DFT-r2SCAN run on SrGaH5 in R32 finished: formation enthalpy = -0.28 eV/atom
phonons alone in PBEsol, at 300 K run on B4P3TiV4 in No. 187 finished: electron mean free path λ (300 K) = 11.5 nm
DFT-HSE06 run on CsPSn in No. 186 finished: computed smallest valence-to-conduction band separation at the same k-point = 1.02 eV
DFT-r2SCAN run on AuNa2Sb in No. 63 finished: formation enthalpy = -0.55 eV/atom
r²SCAN+rVV10 run on Na5Co2Al3O10 in R-3m finished: mass per unit volume = 4.25 g/cm^3, formation energy with respect to competing phases = 3 meV per atom, cohesive energy = 5.12 eV/atom
PBEsol, for the best-conducting or the mean polarisation run on Heusler GaLiPd2, wavelength: 633, thickness: 10 (remark: above a zero of ε1 at 4.42 eV that is too damped to count) finished: energy of the lowest-lying plasmon mode for the most conducting or the mean polarization = 16.15 eV
r²SCAN+rVV10 run on KNaTe in No. 62 finished: V/N = 33.2 Å³/atom [measured: volume 33.78 Å³/atom (diffraction)]
r²SCAN+rVV10 run on KSbCl6 in C2/c finished: net spin moment = 0.00 μB/atom
DFT-r2SCAN run on Au2Sc in No. 139 finished: resistivity ρ at 300 K = 10.1 micro-ohm cm
r²SCAN+U run on Cs2MgMnCl6 in Fm-3m finished: V/N = 26.6 Å³/atom
r²SCAN+rVV10 run on B2Cs2HfO6 in No. 166 finished: formation enthalpy = -2.86 eV/atom
DFT-HSE06 run on Cs2Sn2O3 in P21 finished: computed bandgap = 2.89 eV
DFT-r2SCAN run on Sc2Hf3Ti7N12 in Cmmm finished: net spin moment = 0.00 μB/atom
DFT-r2SCAN run on Mo2Ta2Ti3Zn in No. 123 finished: net spin moment = 0.00 μB/atom
r²SCAN+rVV10 run on hexagonal BN finished: V/N = 8.8 Å³/atom [measured: volume 9.04 Å³/atom (diffraction)]
DFT-r2SCAN run on Sn5Sr in No. 191 finished: mass per unit volume = 6.56 g/cm^3, formation energy with respect to competing phases = 98 meV per atom, cohesive energy = 3.22 eV/atom, density of states at the Fermi level = 0.46 per eV per atom